Compound  Space group  System  Functional  Remark  Computed lowest direct bandgap [eV]  experiment
AlBNAs  P-6m2  +0.5% biaxial strain in the (0001) plane  SCAN  -  1.055  -
NbNO  I4_1md, No. 109  (001) plane strained biaxially by -1.5%  AM05  -  1.420  NbNO (P21/c): optical gap 2.1 eV (at an unstated temperature, on a film)
geikielite (MgTiO3)  R-3, No. 148  at 5 GPa  HSE03  -  5.043  MgTiO3 (geikielite, R-3) at ambient pressure: band gap 3.7 eV
MgB2ZrO6  R-3, No. 148  (0001) plane strained biaxially by -1.5%  DFT-PBE  -  4.260  -
ZnS  P6_3mc, No. 186  input structure: variant 1 in space group P63mc  rev-vdW-DF2  -  2.144  ZnS (β, F-43m): band gap 3.6 eV (0 K)
wurtzite AlP  P6_3mc, No. 186  -  GW (G₀W₀@PBE)  -  3.220  AlP (F-43m): smallest direct gap 3.6 eV (298 K)
In2GaAlO6  P-6m2, No. 187  -  HSE06@PBE  -  3.456  -
CuAu-ordered Ga2AsP  P-4m2  +1% biaxial strain in the (001) plane  DFT-PBEsol  -  0.842  GaP0.5As0.5 (alloy, F-43m): smallest direct gap 2.04 eV (polycrystal, 1e+17 carriers per cm³, 300 K, electroreflectance)
Al4P2AsSb  Pmm2  -1% uniaxial strain along [010]  DFT (r2SCAN)  -  1.052  -
W3MoSe8  Imm2, No. 44  (010) plane strained biaxially by -1.5%  DFT-PBE  -  1.092  -
2H-SiGe  -  -  DFT (r2SCAN)  -  0.779  -
GeSi3  C2/m, No. 12  -  hybrid DFT (HSE06)  -  1.010  -
β-InSe  P63/mmc  -  PBE+D3(BJ)  -  0.398  band gap 1.34 eV (as the energy of the lowest free exciton, at 17 K, by optical absorption, on a single crystal)
luzonite Ga3AlAs4  -  at 2 GPa  hybrid DFT (HSE06)  -  1.891  Ga0.75Al0.25As (alloy, F-43m): band gap 1.81 eV (film, 300 K, direct, reflectivity)
WMo2Si6  C222, No. 21  +1.5% biaxial strain in (010), no Poisson relaxation  rSCAN  doubtful: the gap is so narrow that the bands may be crossed or inverted  0.645  -
ZrPtS2Se2  P2/m, No. 10  -  DFT (LDA)  -  0.501  -
Y2HfTiO7  Cm  -  GW (G₀W₀@PBE)  -  6.242  -
CdZnS2  P3m1, No. 156  -  DFT-PBEsol  -  1.251  -
In5AlAs6  Cm, No. 8  uniaxial strain ∥ [100]: +3%, transverse dimensions constant  DFT (r2SCAN)  -  0.155  -
Ga4P3As  P-4m2, No. 115  (001) plane strained biaxially by -1.6%  r2SCAN+D3(BJ)  -  1.893  -
γ-In2Se3  -  -  HSE06@PBE  -  1.823  band gap 1.81 eV (γ)
MgS  P6_3mc, No. 186  -  HSE06@PBE  -  4.496  -
KLaHf2O6  P4/mmm, No. 123  at 1.5 GPa  HSE06@PBE  -  5.472  -
GaAlPSb  P3m1  -  hybrid DFT (HSE06)  -  0.802  -
BN  F-43m  -  PBE+SOC  -  8.847  BN (hexagonal (layered), P63/mmc): smallest direct gap 6.42 eV (film, 300 K, photocurrent excitation spectroscopy)
GeSSe  Cc, No. 9  -3% axial strain in the [001] direction  PW91  -  1.987  -
tetragonal ZrOS  -  -  hybrid DFT (HSE06)  -  1.548  -
tetragonal HfO2  -  +3% biaxial strain in (110), no Poisson relaxation  HSE06@PBE  -  6.456  unstrained HfO2 (phase not stated): smallest direct gap 5.9 eV
InGaAl2O6  R3  -3% uniaxial strain along [11-20]  HSE06@PBE  -  4.823  -
Mo2S2SeTe  P3m1, No. 156  (0001) plane strained biaxially by -3%  GW (G₀W₀@PBE)  -  1.492  -
Zr3Si3N8  R3, No. 146  (0001) plane strained biaxially by -3%  HSE06@PBE  -  4.018  -
Mg2GeSnN4  Pc, No. 7  -  HSE06@PBE  -  2.806  -